Formula	Symmetry	Theory	Result	measured
double perovskite NbInBa2O6	-	hybrid DFT (HSE06)	calculated VBM–CBM gap 5.2 eV	-
monoclinic Ni5CoV	#8	DFT (r2SCAN)	E_f -0.1 eV per atom	-
cubic SnNiMg2	#216	DFT (r2SCAN)	mass density 5.44 g/cc; energy above the lowest-energy combination of other phases 206 meV/atom; atomization energy per atom 2.86 eV per atom; D(EF) 0.33 per eV per atom	-
orthorhombic CdLaRbTe3	#63	r2SCAN+rVV10	energy release (−ΔE) on reactive uptake of O2 7.19 eV per molecule; first-step O2 uptake by mass 0.7 %	-
double perovskite MoNiSr2O6	#87	r2SCAN+U	μ0M 0.00 T; magnetic energy difference ΔE = E_other − EFM (lowest-energy other order) -3 meV per magnetic atom	-
orthorhombic RuP4	#20	r2SCAN+rVV10	E_f -0.5 eV per atom	-
KPH2	P21/m	DFT (r2SCAN)	calculated minimum direct band gap 2.73 eV	-
monoclinic BiAgI4	#10	hybrid DFT (HSE06)	calculated VBM–CBM gap 1.9 eV	BiAgI4 (rudorffite, hexagonal setting, R-3m): band gap 1.72 eV (powder, UV-vis diffuse reflectance)
trigonal Zr3O9S	#147	r2SCAN+rVV10	net magnetization 0.0 μB per atom	-
cubic CdSr2Ge	#225	DFT (r2SCAN)	bulk modulus K 35 GPa	-
monoclinic AlCo2Lu2Si3	#8	DFT (r2SCAN)	mass density 7.91 g/cc; energy above the lowest-energy combination of other phases 48 meV/atom; atomization energy per atom 5.13 eV per atom; D(EF) 0.23 per eV per atom	-
monoclinic Co5Li3O10	#15	r2SCAN+U	net magnetization 0.0 μB per atom	-